Calculated properties

Q: What does r²SCAN0 give for YBa₃₁O₃₁N (space group P4mm, #99)?
A: The calculated band gap Eg is 3.0 eV.

Q: What does HSE give for Li₂Cs₃GeAsP₂ (space group Cmcm, #63)?
A: The calculated band gap Eg is 1.6 eV.

Q: What does HSE give for Pb₂Te₃ (space group C2/c, #15)?
A: The calculated band gap Eg is 0.8 eV.

Q: What does HSE give for Al₄InAs₅ (space group P2₁, #4)?
A: The calculated band gap Eg is 2.2 eV.

Q: What does HSEsol give for TiZrZn₂N₄ (space group Pc, #7)?
A: The calculated band gap Eg is 2.7 eV.

Task: estimate the HSE result for KY₂C₄N₇ (space group P2₁/m, #11).
Answer: calculated band gap Eg 3.5 eV

Task: estimate the G0W0 with spin-orbit coupling result for SnMgCa₃Te₅ (space group P3m1, #156).
Answer: calculated band gap Eg 1.5 eV

Task: estimate the HSE result for Cr₆ScLu₃O₂₄ (space group C2, #5).
Answer: calculated band gap Eg 3.2 eV

Q: What does HSE give for strontium indium sulfide (space group Pnma, #62)?
A: The calculated band gap Eg is 2.4 eV.

Q: What does HSE give for Ta2NbO4(PO4)2F (space group P21/c)?
A: The calculated band gap Eg is 4.3 eV.

Task: estimate the HSE result for Sn₂NaKO₂F₆ (space group Pnma, #62).
Answer: calculated band gap Eg 4.9 eV

Q: What does HSE give for SnZrO₃ (space group P2₁/c, #14)?
A: The calculated band gap Eg is 3.0 eV.

Task: estimate the r²SCAN result for Pu2C3-type lanthanum sesquicarbide.
Answer: calculated band gap Eg 0.0 eV
Experiment gives it a band gap of 0 eV (a metal, no gap).

Q: What does HSE give for LiSiSe₂ (space group P2/m, #10)?
A: The calculated band gap Eg is 2.0 eV.

Q: What does r²SCANh give for W₈Sb₁₆O₄₇S (space group P1, #1)?
A: The calculated band gap Eg is 2.2 eV.

Q: What does HSE give for Al₂Sc₂La₂SrSiO₁₂ (space group I4₁/acd, #142)?
A: The calculated band gap Eg is 5.4 eV.

Task: estimate the r²SCAN result for Tb₂BaO₄ (space group C2/m, #12) (remark: 4f levels left out).
Answer: calculated band gap Eg 3.7 eV

Task: estimate the HSE result for Ca₇Y₈Mn₈GeNb₈O₄₈ (space group P1, #1).
Answer: calculated band gap Eg 3.2 eV

Task: estimate the HSEsol result for LiNa₂Ge₃SeS₅ (space group P1̄, #2).
Answer: calculated band gap Eg 2.7 eV

Task: estimate the HSE result for CsMg4B3N6 (space group P-1).
Answer: calculated band gap Eg 3.8 eV

Task: estimate the HSE result for Sn₂Cd₂As₃P (space group C2, #5).
Answer: calculated band gap Eg 0.5 eV

Task: estimate the HSE result for Y₃SbO₇ (space group Cmcm, #63).
Answer: calculated band gap Eg 4.8 eV

Q: What does HSE give for two-layer pseudowollastonite (calcium metasilicate)?
A: The calculated band gap Eg is 6.6 eV.

Task: estimate the r²SCAN+rVV10 result for Bi₁₅Te₂₂ (space group Cm, #8).
Answer: calculated band gap Eg 0.0 eV

Task: estimate the r²SCAN result for Gd4Cr4SiO20 (space group C2/m).
Answer: calculated band gap Eg 1.0 eV

Q: What does HSE give for Cu11MnSiO4(PO4)3 (space group Pm)?
A: The calculated band gap Eg is 2.0 eV.

Task: estimate the HSE result for HfSi5N8 (space group Cmc21).
Answer: calculated band gap Eg 3.7 eV

Task: estimate the HSE result for BeZnS₂ (space group Pna2₁, #33).
Answer: calculated band gap Eg 4.7 eV

Task: estimate the r²SCAN result for Pd₁₁AgGdCa₃O₁₆ (space group Cm, #8).
Answer: calculated band gap Eg 0.0 eV

Q: What does B3LYP give for Li₇Ge₂B₃O₁₂ (space group P4̄, #81)?
A: The calculated band gap Eg is 6.4 eV.

Task: estimate the r²SCAN result for cerussite (lead carbonate) (space group Pnma, #62).
Answer: calculated band gap Eg 3.8 eV
Measurements on it find a band gap of 4.4 eV.

Q: What does r²SCAN give for TaPbSr₄N₃ (space group P2₁, #4)?
A: The calculated band gap Eg is 0.6 eV.